We ran r2SCAN on cubic ZnIn (space group Fd-3m) and found that its E_form is 0.22 eV/atom.
We ran HISS on tetragonal Ga2ZnMgSr (space group I-4m2) and found that its DOS within ~0.2 eV of EF is 0.373 states/eV per atom.
When Sr2PtAl (space group R3m) (-1% uniaxial strain along [11-20]) is calculated with MACE-MPA-0 (machine-learned potential), the total energy per atom referenced to zero strain is 0.309 meV atom⁻¹ and the σ (uniaxial, tension positive) is -0.285 GPa.
When monoclinic MoSnS4 (space group Cm) is calculated with RPA@r2SCAN, the E_form is -0.46 eV/atom.
When monoclinic CdAg2GeS2Te2 (space group C2) is calculated with LDA, the calculated Eg is 0.16 eV.
When Sr2SeH2 (space group P-3m1) is calculated with HSE06, the calculated Eg is 2.68 eV.
When Ca2SiTe4 (space group I-42m) is calculated with LDA, the calculated min. direct gap is 1.213 eV.
We ran PET-MAD-S 1.6 (machine-learned potential) on orthorhombic Ga4Al2PAs5 (space group Pmm2) and found that its cell volume per atom is 22.4 Å^3/atom.
When Hg4OTe3 (space group P3m1) is calculated with r2SCAN+D3(BJ), the E_form is -0.06 eV/atom.
When tetragonal PdS (space group P42/mmc) is calculated with PET-OMAD-S (machine-learned potential), the G_Hill is 17.85 GPa, the Young's modulus (Voigt–Reuss–Hill average) is 50.69 GPa, the C11 is 137.1 GPa, the C12 is 53.91 GPa, the C13 is 112.8 GPa and the C33 is 228.1 GPa.
When rhombohedral AgK2Cs3Sb2 (space group R-3m) (-1.5% (0001) biaxial strain) is calculated with LDA, the calculated Eg is 1.31 eV.
We ran PBEsol on tetragonal RuWTa4 (space group P4/mmm) and found that its cell volume per atom is 16.5 Å^3/atom.
When Y2C (R-3m) is measured, the volume is 22.71 Å³/atom (diffraction). We ran PET-OMat-S (machine-learned potential) on trigonal Y2C (space group P-3m1) and found that its cell volume per atom is 23.2 Å^3/atom.
We ran r2SCAN on BaAu2Ga2 (space group I4/mmm) (+0.75% uniaxial strain along [001]) and found that its cell volume per atom is 23.3 Å^3/atom.
When monoclinic AgCo2Zr2 (space group C2/m) is calculated with SOGGA, the magnetic moment per atom is 0.00 μB per atom.
We ran r2SCAN-L on tetragonal In3AlHg2Y6 (space group I4mm) (remark: doubtful: it includes the strain energy of another functional's geometry) and found that its E_form is -0.48 eV/atom.
We ran WC on tetragonal TiCu2Ag2Te4 (space group I-42m) (remark: doubtful: it includes the strain energy of another functional's geometry) and found that its E_form is -0.21 eV/atom.
When Sn2ZrSe6 (space group R-3) is calculated with rVV10 (remark: without LO-TO splitting), the ω_max(Γ) is 218 cm⁻¹.
We ran r2SCAN on PtPbBiO6 (space group P312) and found that its lowest optical phonon frequency at Γ (imaginary shown as negative) is 71.55 cm⁻¹.
We ran HSE06+D3(BJ) on monoclinic Zr3S2SeTe3 (space group Cm) (under an applied pressure of 6 GPa) and found that its DOS within ~0.2 eV of EF is 0.251 states/eV per atom.
We ran DD-RSH-CAM on monoclinic CuZnBa4O6 (space group C2/m) and found that its maximum local spin moment is 0.841 μ_B.
When ReRh2 (space group Cmcm) is calculated with PBEsol, the cell volume per atom is 13.7 Å^3/atom.
Experiment gives PtCu3 (Pm-3m) a formation enthalpy of -43.19 kJ/mol (powder, direct synthesis calorimetry). When orthorhombic PtCu3 (space group Pmm2) is calculated with LDA (remark: doubtful: it includes the strain energy of another functional's geometry), the E_form is -0.07 eV/atom.
When tetragonal Ag8Re (space group I4/mmm) (lattice parameters set to RePt8 values) is calculated with LDA, the magnetic moment per atom is 0.01 μB per atom.
When monoclinic Al2GaInP4 (space group Cm) (-1.5% (001) biaxial strain) is calculated with GFN1-xTB (tight binding), the cell volume per atom is 22.4 Å^3/atom.
We ran MACE-MPA-0 (machine-learned potential) on orthorhombic CuRbO (space group Cmcm) and found that its frequency of the highest optical mode at Γ in the computed cell is 593.1 cm⁻¹.
We ran HSE06 on trigonal TiW2Nb2C5 (space group P3m1) and found that its DOS within ~0.2 eV of EF is 0.302 states/eV per atom.
We ran optB88-vdW on tetragonal Zn4S2SeTe (space group I-4) and found that its direction-averaged hole mass mh (harmonic mean) is 0.289 m₀.
We ran r2SCAN+SOC on hexagonal Ta3Sc (space group P63/mmc) and found that its DOS within ~0.2 eV of EF is 0.999 states/eV per atom.
We ran r2SCAN on tetragonal Al2Co3V (space group P4/mmm) (-2.4% uniaxial strain parallel to [001]) and found that its lowest optical phonon frequency at Γ (imaginary shown as negative) is 151.3 cm⁻¹.
We ran PBEsol on ZnGe (space group Cm) and found that its cell volume per atom is 19.3 Å^3/atom.
When Ti6PdAg (space group Pm-3) is calculated with optPBE-vdW, the DOS within ~0.2 eV of EF is 1.350 states/eV per atom.